Simulation summary

PdAuSn4Sb4 [C222, orthorhombic], +1.2% [010] uniaxial strain by MACE-MPA-0 (machine-learned potential) => E_strain 0.553 meV per atom, uniaxial stress (tension positive) 0.557 GPa
TiAl2 [Cmmm, orthorhombic], +2.4% [100] uniaxial strain by optB88-vdW => cell volume per atom 16.2 Å^3/atom; vs lab value: unstrained TiAl2 (Cmmm): volume 16.09 Å³/atom (diffraction)
LaCrGe3 [P63/mmc, hexagonal], -3% biaxial strain parallel to (0001) by CHGNet 0.3.0 (machine-learned potential) => E_strain 11.64 meV per atom, ⟨σ_∥⟩ (tension positive) -3.673 GPa
TaNbRu2 [P4/mmm], +1.5% biaxial strain in the (100) plane by DFT (PBEsol) => cell volume per atom 15.9 Å^3/atom
TaSnSe4 [P-6m2, hexagonal] by PBE+D3(BJ) => cell volume per atom 22.8 Å^3/atom
MnNi4Co5 [P3m1, trigonal], -1.5% [1-100] uniaxial strain by DFT (PBEsol) => cell volume per atom 10.3 Å^3/atom
Pt4NiSi5 [P3m1] by DFT (PBE) => cell volume per atom 16.0 Å^3/atom
PdPt3Si4 [Pm, monoclinic] by revPBE => E_form -0.57 eV/atom
InGaAl4N6 [Cm, monoclinic], -1.6% biaxial strain parallel to (100) by DFT (PBEsol) => cell volume per atom 11.1 Å^3/atom
ordered Sn0.75Ge0.25O [C2/m, monoclinic], under an applied pressure of 1.5 GPa by rev-vdW-DF2 => hole effective mass (harmonic mean over directions) 1.443 m_e
TiSSe, isolated sheet, same cell size and shape as SnSSe by r2SCAN meta-GGA (remark: doubtful) => electron affinity χ 5.63 eV
MnP-type PdGe [Pnma, orthorhombic] by DFT (PBEsol) => cell volume per atom 15.8 Å^3/atom; vs lab value: volume 15.75 Å³/atom (diffraction)
ordered W0.5Mo0.5O3 [P21, monoclinic], +2.4% (001) biaxial strain, out-of-plane dimension fixed by WC => calculated E_g^dir 0.702 eV
In3Ga2AlN6 [Cm, monoclinic] by MACE-MPA-0 (machine-learned potential) (remark: without LO-TO splitting) => ω_max(Γ) 669 cm⁻¹
NdZn2Si2 [I4/mmm], at 2 GPa by DFT (PBEsol) => calculated bandgap energy 0.00 eV
Ga5AlN6 [P31m, trigonal] by PET-OMat-S+D3(BJ) (machine-learned potential) => cell volume per atom 11.3 Å^3/atom
Ta [Im-3m, cubic], under an applied pressure of 10 GPa by r2SCAN meta-GGA => cell volume per atom 17.3 Å^3/atom; vs lab value: Ta (Im-3m) at ambient pressure: volume 18.01 Å³/atom (diffraction)
Fe5Co3Ni2 [Cmmm, orthorhombic], +2% biaxial strain parallel to (001) by SevenNet-l3i5 (machine-learned potential) => cell volume per atom 11.3 Å^3/atom
NaAuH2O2 [Pm, monoclinic], under an applied pressure of 12 GPa by DFT (PBE) => calculated bandgap energy 0.00 eV
2H-SnS2 [P-3m1] by DFT-LDA => calculated E_g^dir 1.460 eV; vs lab value: smallest direct gap 2.88 eV (CdI2 type (C6), direct transition, optical absorption)
CoCuSi4 [R-3m], +1.5% biaxial strain in the (0001) plane by DFT (PBEsol) => DOS near E_F (about ±0.2 eV) 0.277 states/eV per atom, E_strain 4.784 meV per atom, ⟨σ_∥⟩ (tension positive) 3.862 GPa
WFe2Al [Fm-3m, cubic] by DFT (PBEsol) (remark: not the ground state) => cell volume per atom 12.2 Å^3/atom
ordered Mg0.5Cd0.5 [Fd-3m, cubic] by DFT (PBEsol) (remark: without LO-TO splitting) => ω_max(Γ) 223 cm⁻¹
R8 Si by SCC-DFTB (tight binding) => G_Hill 61.98 GPa, polycrystalline Young's modulus (Hill) 154.1 GPa, energy difference ΔE relative to the diamond-type (A4) structure 227.3 meV per atom, isotropic Poisson ratio (VRH) 0.243, theoretical Vickers hardness (H_v, empirical model) 9.359 GPa; vs lab value: Si (Fd-3m): shear modulus 64.5 GPa, Young's modulus 179 GPa (single crystal, 298 K, whisker), Poisson's ratio 0.28 (298 K); Si (diamond, Fd-3m): Knoop hardness 1150 kgf/mm², or 11.28 GPa (300 K)
NaInO2 [R-3m, rhombohedral], +2.4% biaxial strain parallel to (0001) by DFT (PBEsol) => effective mass of electrons 0.26 m_e
MgZnSi2O6 [Cm, monoclinic], same cell size and shape as MgZnGe2O6 by DFT (PBEsol) (remark: doubtful) => hole effective mass (harmonic mean over directions) 3.264 m_e
PbSnSSe [Pmm2, orthorhombic], -0.75% biaxial strain parallel to (001) by r2SCAN meta-GGA => E_strain 0.975 meV per atom, ⟨σ_∥⟩ (tension positive) -0.732 GPa
VGaO2F2 [C2/c, monoclinic] by PBE+U => cell volume per atom 12.7 Å^3/atom
FeCoSi4 [R-3m], +1.2% biaxial strain in the (0001) plane by MACE-MPA-0 (machine-learned potential) => cell volume per atom 13.2 Å^3/atom
NaGaSi2O6 clinopyroxene, +1.5% [010] uniaxial strain by DFT (PBE) => cell length a 9.696 Å, b-axis lattice constant 8.963 Å, unit cell dimension c 5.331 Å, mass per unit volume 3.694 g cm⁻³, average nearest-neighbor distance 1.743 Å, d_min(Ga–first shell) 1.952 Å; vs lab value: NaGaSi2O6 (C2/c): a = 9.555, b = 8.701, c = 5.269 Å (single crystal, 295 K, single-crystal X-ray diffraction, on the paper's own axes)
WReS3Se [P3m1, trigonal] by MACE-MPA-0 (machine-learned potential) (remark: doubtful: it includes the strain energy of another functional's geometry) => E_form -0.46 eV/atom
ordered Si0.5Ge0.5 [P-6m2, hexagonal], +2% [11-20] uniaxial strain by HSE06 hybrid DFT (remark: doubtful: the step to a band edge, which was taken from another method's bands, may not hold here) => calculated E_g^dir 0.871 eV